## GaAlN2 (space group R3m), +0.75% uniaxial strain along [11-20]
PBE0@PBE results
calculated energy band gap: 4.61 eV

## niobium pentafluoride (NbF5) (space group I4/m, no. 87)
HSE06@PBE results
calculated minimum vertical band gap: 7.057 eV

## germanium dioxide (GeO2) (space group C2221, no. 20)
PBE results
average volume per atom: 17.0 Å^3/atom
expt.: GeO2 (P42/mnm): volume = 9.22 Å³/atom (diffraction)

## TaMoCN (space group P3m1)
PBE results
average volume per atom: 10.8 Å^3/atom

## zinc blende aluminum nitride
PBE results
mass density: 3.190 g/cm^3
avg. NN distance rNN: 1.906 angstrom
unit-cell parameter a: 4.403 angstrom
min. NN distance for Al: 1.906 angstrom
expt.: a = 4.38 Å (zincblende); AlN (hexagonal, P63mc): density = 3.26 g/cm³ (theoretical)

## ordered PbZr0.5Ti0.5O3 (space group Pmm2, no. 25), under biaxial strain of +1.5% in the (010) plane
LDA results
calculated minimum vertical band gap: 2.192 eV

## TiNb3WC5 (space group R3m)
PET-MAD-S 1.6 (machine-learned potential) results
heat of formation: -0.60 eV/atom

## CuGa5Se8 (space group F-43m, no. 216), in the unit cell of CuAl5Se8
PBEsol results
calculated energy band gap: 0.00 eV

## Ni4Cu3In7 (space group P3m1, no. 156), at p = 20 GPa
PBE results
remark: doubtful
calculated energy band gap: 0.00 eV

## CsCl-type RbI (space group Pm-3m), at 1 GPa
MACE-MPA-0+D3(BJ) (machine-learned potential) results
bulk modulus K: 19 GPa
expt.: RbI (Pm-3m): bulk modulus = 13.7 GPa (extrapolated to zero pressure, where this structure is unstable, at 300 K, by x-ray diffraction under compression, on a polycrystal)

## CaSrNF (space group R3m, no. 160), under biaxial strain of +1% in the (0001) plane
PET-MAD-S 1.6 (machine-learned potential) results
average volume per atom: 17.4 Å^3/atom

## B2Te5 (space group I4/m, no. 87)
MACE-MPA-0 (machine-learned potential) results
remark: without LO-TO splitting
highest optical phonon frequency at Γ: 539 cm-1

## MnAuNiIn (space group P42/mmc)
PBEsol results
average DOS within approximately ±0.4 eV of the Fermi level: 0.768 states/eV per atom
spin polarisation of the electronic states near the Fermi level: -48.23 %
maximum site-projected spin moment: 3.567 Bohr magnetons
relative energy E_rel (reference: F-43m ordering): 29.98 meV/atom

## ScBi2FeO6 (space group R3, no. 146), +2% (0001) biaxial strain, out-of-plane dimension fixed
PBE+U results
calculated energy band gap: 2.12 eV

## rock salt lead telluride (space group Fm-3m, no. 225)
r2SCAN results
average volume per atom: 34.7 Å^3/atom
expt.: volume = 33.36 Å³/atom (120 K, diffraction)

## Ru3Cu (space group Pmm2, no. 25)
r2SCAN results
average DOS within approximately ±0.2 eV of the Fermi level: 1.119 states/eV per atom
mean Fermi speed: 3.029 10⁵ m/s